Calculated properties

zinc-blende SiGe (F-43m), +3.6% biaxial strain in the (110) plane by SCAN => computed VBM–CBM gap 0.47 eV; vs measured: Si0.5Ge0.5 (alloy, amorphous): optical gap = 1.45 eV (film, hydrogenated a-Si,Ge:H, about 50 at.% Ge, glow discharge, Tauc plot)
Ba₂ZrTaO₆ (P4/mmm) by SevenNet-0 (machine-learned potential) => lowest zone-centre optic mode frequency (negative when imaginary) 74.87 1/cm
ε-iron monosilicide, +2.4% uniaxial strain along [001], other dimensions held by GW (G0W0@PBEsol) (remark: doubtful: the step to a band edge, which was taken from another method's bands, may not hold here) => computed VBM–CBM gap 0.16 eV; vs measured: unstrained FeSi (cubic B20, P213): band gap = 0.07 eV (single crystal, infrared reflectivity)
PbSnPF (Amm2) by SCAN => DOS within ~0.2 eV of EF 0.190 states/eV per atom, ⟨vF⟩ 4.877 10⁵ m/s
Sn₂WMoS₈ (Pmm2), +3% uniaxial strain along [100] by optB88-vdW => DOS within ~0.4 eV of EF 0.311 states/eV per atom
TaAl (P4/mmm), +2% uniaxial strain along [001], other dimensions held by rSCAN (remark: doubtful) => DOS within ~0.2 eV of EF 0.358 states/eV per atom
Hf₂PtGa (Pmmm) by LDA => DOS within ~0.4 eV of EF 0.838 states/eV per atom
BST50 (BaSrTi₂O₆) (Cm) by MACE-MPA-0+D3(BJ) (machine-learned potential) => mean atomic volume 12.6 Å³/atom
TiZn₂ (I4/mmm) by r2SCAN (remark: doubtful: it includes the strain energy of another functional's geometry) => energy relative to the P63/mmc phase 7.24 meV/atom
SrAl₂HfO₆ (P4/mmm) by SevenNet-l3i5 (machine-learned potential) (remark: without LO-TO splitting) => highest Γ-point phonon frequency 932 1/cm
Mo₃AlC₂ (P6₃/mmc), +2.4% biaxial strain in the (0001) plane by r2SCAN => DOS within ~0.4 eV of EF 0.711 states/eV per atom, strain energy 16.57 meV/atom, mean in-plane stress (negative in compression) 8.346 GPa
TiTaWVC₂ (Pm), +2.25% uniaxial strain along [100] by MACE-MPA-0 (machine-learned potential) => mean atomic volume 12.7 Å³/atom
HfMoCN (R3m) by PET-MAD-S 1.6 (machine-learned potential) => lowest zone-centre optic mode frequency (negative when imaginary) 128.1 1/cm
K2Bi2Mn2O7 (P-3m1) by r2SCAN => largest atomic spin magnetic moment 3.730 μ_B
LaNbSe4 (P-4m2) by PBE => DOS within ~0.2 eV of EF 0.279 states/eV per atom
BaSrZr₂O₆ (Fm-3m), +2.25% shear strain between [110] and [001] by PBEsol => strain energy 1.877 meV/atom, stress in shear 1.860 GPa